compound & space group & system & measured & method & remark & result \\
\hline
ordered AlP$_{0.25}$As$_{0.75}$ & Pmm2 & - & - & GGA-PBEsol & - & bulk modulus B$_{0}$ 76 GPa \\
Si$_{2}$CN$_{4}$ & Aea2 & uniaxial [100] strain of +2.4% & - & r2SCAN+rVV10 & - & calculated E$_{gap}$ 4.88 eV \\
BaS & P6$_{3}$/mmc & - & BaS (Fm-3m): volume = 32.58 Å³/atom (diffraction) & PET-OMAD-S (machine-learned potential) & - & atomic volume 31.3 Å3/atom \\
YW$_{2}$Si$_{2}$C & P4/mmm & - & - & r²SCAN & - & D$_{calc}$ 9.315 g/cm3; mean nearest-neighbor separation 2.269 Å; lattice parameter a 4.198 Å; unit-cell edge length c 5.308 Å; average of the 2 shortest interatomic distances from the W site 2.099 Å \\
In$_{2}$GaP$_{2}$Sb & I$\bar{4}$m2 & - & - & r²SCAN & - & formation energy per atom -0.28 eV per atom \\
Mo$_{3}$S$_{3}$Se$_{2}$Te & Cm & (001)-plane biaxial strain: +0.75% & - & r2SCAN+D3(BJ) & - & maximum first-shell S–neighbour separation r$_{max}$ 2.422 Å; ε$_{⊥}$ (normal to the (001) plane) -0.485 % \\
In$_{4}$P$_{2}$BiSb & P3m1 & - & - & r²SCAN & - & formation energy per atom -0.18 eV per atom \\
ScGaSb$_{2}$Te$_{6}$ & R3m & - & - & optB86b-vdW & doubtful & N(E) within ~0.2 eV of E$_{F}$ 0.313 states/eV per atom \\
BaMnNiSbAs & C222$_{1}$ & - & - & PBEsol+DMFT & - & calculated E$_{gap}$ 0.00 eV \\
NaCdPO$_{4}$ & I$\bar{4}$ & (100)-plane biaxial strain: +3% & unstrained NaCdPO4 (Pna21): volume = 12.71 Å³/atom (diffraction) & GGA-PBEsol & - & atomic volume 15.9 Å3/atom \\
Cu$_{2}$CaGeS$_{4}$ & I$\bar{4}$2m & - & - & r²SCAN & - & D$_{calc}$ 3.743 g/cm3; mean nearest-neighbor separation 2.316 Å; lattice parameter a 5.884 Å; unit-cell edge length c 9.432 Å; average of the 4 shortest interatomic distances from the Ca site 2.736 Å \\
TiTa2Mo & P4/mmm & - & - & WC & - & N(E) within ~0.2 eV of E$_{F}$ 1.364 states/eV per atom; average band velocity magnitude at E$_{F}$ 3.928 10⁵ m/s \\
VSnS$_{2}$Se$_{2}$ & P$\bar{3}$m1 & - & - & r2SCAN+rVV10 & - & lattice parameter a 3.556 Å; unit-cell edge length c 12.05 Å; D$_{calc}$ 4.931 g/cm3; mean nearest-neighbor separation 2.536 Å \\
Ga$_{2}$Se$_{5}$ & C2/m & - & - & r2SCAN+D3(BJ) & - & lattice parameter a 12.47 Å; unit-cell parameter b 3.781 Å; unit-cell edge length c 9.121 Å; D$_{calc}$ 5.087 g/cm3; mean nearest-neighbor separation 2.420 Å; conventional unit cell angle β 125.8 deg \\
B$_{3}$As$_{2}$N & Cmc2$_{1}$ & - & - & GLLB-SC & - & calculated E$_{gap}$ 2.41 eV \\
V$_{3}$Cu & Cmmm & - & - & LDA & - & atomic volume 12.1 Å3/atom \\
MgLa$_{4}$Cu & P4/mmm & - & - & BEEF-vdW & doubtful & N(E) within ~0.2 eV of E$_{F}$ 1.446 states/eV per atom \\
NbTiGe & P-62m & - & - & GGA-PBEsol & without LO-TO splitting & ω$_{max}$(Γ) 346 cm⁻¹ \\
B33 NiTi & Cmcm & -1.5% biaxial strain in the (001) plane, other dimensions held & - & LDA & - & N(E) within ~0.2 eV of E$_{F}$ 0.712 states/eV per atom; average band velocity magnitude at E$_{F}$ 2.121 10⁵ m/s \\
ordered Ge$_{0.375}$Si$_{0.625}$ & I$\bar{4}$2m & - & - & r2SCAN+rVV10 & - & formation energy per atom 0.02 eV per atom \\
VRe2 & I4/mmm & - & - & GGA-PBEsol & - & atomic volume 13.9 Å3/atom \\
Cd4Zn3S6Se & R3m & at 1 GPa & - & r2SCAN+D3(BJ) & - & atomic volume 22.5 Å3/atom \\
Hf2CdN & Cmcm & - & - & r2SCAN+rVV10 & - & formation energy per atom -1.06 eV per atom \\
Rb2LiAsF6 & Fm-3m & - & - & evGW0@r2SCAN & - & calculated direct band gap 8.130 eV \\